Calculated properties

Compound & Space group & System & Theory & Remark & Result & experimental value \\
\hline
monoclinic Ba2SrCaTe4 & P2/m, No. 10 & - & N12 & - & hole effective mass (harmonic mean over directions) 0.366 m₀; polycrystalline shear modulus in the Voigt-Reuss-Hill approximation 18.71 GPa; VRH Young's modulus 47.01 GPa; Voigt-Reuss-Hill Poisson ratio ν_VRH 0.257; longitudinal wave speed cL in a polycrystal 3.391 km/s & - \\
monoclinic Mo2ReSnS8 & Pm, No. 6 & - & rVV10 & - & mean density of states in a window of roughly ±0.4 eV centred on EF 0.314 states/eV per atom; relative energy vs. the Pmm2 ordering with 57% heteroatomic pairs -7.037 meV atom⁻¹ & - \\
orthorhombic BaSiBi2 & Cmcm, No. 63 & - & r²SCAN & - & density 7.700 g/cc; mean NN distance 3.110 angstrom; unit cell dimension a 4.522 angstrom; unit cell dimension b 12.11 angstrom; c 9.188 angstrom; mean Si-site bond distance (CN = 9) 3.236 angstrom & - \\
tetragonal WRu2Ni & P4/mmm, No. 123 & - & PBEsol+DMFT & doubtful: differences from other cells or methods may come from unequal k-meshes, smearings or other settings & maximum equal-time d-shell moment 1.529 μB; quasiparticle mass enhancement 1.212 & - \\
monoclinic Zr4TiCrN6 & C2/m, No. 12 & - & HSE & - & mean atomic volume 11.4 Å3/atom & - \\
trigonal Mg6STe5 & P3m1, No. 156 & - & GGA-PBEsol & - & elastic constant C13 28.36 GPa; elastic constant C33 59.26 GPa; elastic constant C44 10.12 GPa; median optical transition energy 5.043 eV; Voigt-Reuss-Hill Poisson ratio ν_VRH 0.362; longitudinal wave speed cL in a polycrystal 3.871 km/s & - \\
monoclinic W4CoAl3 & Cm, No. 8 & on the lattice of Ti4CoAl3 & HISS & - & mean density of states in a window of roughly ±0.2 eV centred on EF 0.337 states/eV per atom; spin polarisation near the Fermi level 12.52 %; max. atomic spin moment ms 1.962 μB & - \\
Te2O2SeS & Pm & - & rev-vdW-DF2 & doubtful: it relaxed to a cell whose proportions differ from the given one's by over 8% & formation energy from the elements -0.55 eV per atom & - \\
hexagonal CeCo3B2 & P6/mmm, No. 191 & - & r²SCAN & - & mean atomic volume 10.9 Å3/atom & volume = 11.23 Å³/atom (diffraction) \\
trigonal Ge3SeTe2 & P3m1, No. 156 & - & vdW-DF3-opt2 & - & formation energy from the elements -0.16 eV per atom & - \\
monoclinic LaLu2Ni4Zn2 & C2/m, No. 12 & - & MS1 & - & mean density of states in a window of roughly ±0.2 eV centred on EF 0.613 states/eV per atom & - \\
tetragonal AuAg8 & I4/mmm, No. 139 & +1.5% biaxial strain in the (001) plane & OFR2 & - & calculated E_gap 0.00 eV & - \\
rhombohedral PtNiF2 & R-3m, No. 166 & - & r2SCAN+rVV10 & - & formation energy from the elements -1.19 eV per atom & - \\
monoclinic Pb3GeTeSSe2 & C2/m, No. 12 & - & HSE & - & calculated minimum direct band gap 0.812 eV & - \\
Na2NbVS4 & P-6m2 & - & GGA-PBEsol & - & hole effective mass (harmonic mean over directions) 0.874 m₀; polycrystalline shear modulus in the Voigt-Reuss-Hill approximation 53.41 GPa; VRH Young's modulus 131.8 GPa; elastic constant C11 170.3 GPa; elastic constant C12 50.34 GPa & - \\
orthorhombic Y2FeC & Immm, No. 71 & -0.5% biaxial strain in the (001) plane & GGA-PBEsol & - & mean atomic volume 20.0 Å3/atom & - \\